First-principles data

Q: What does r2SCAN+rVV10 give for hexagonal Ce<sub>3</sub>Al?
A: The volume is 26 Å³ per atom.
As measured, Ce3Al (P63/mmc) has a volume of 29.27 Å³/atom (diffraction).

Q: What does vdW-DF-cx give for Rb<sub>4</sub>Ge(P<sub>2</sub>S<sub>6</sub>)<sub>2</sub> (C2/c, no. 15)?
A: The volume is 27 Å³ per atom.
As measured, it has a volume of 27.35 Å³/atom (293 K, diffraction).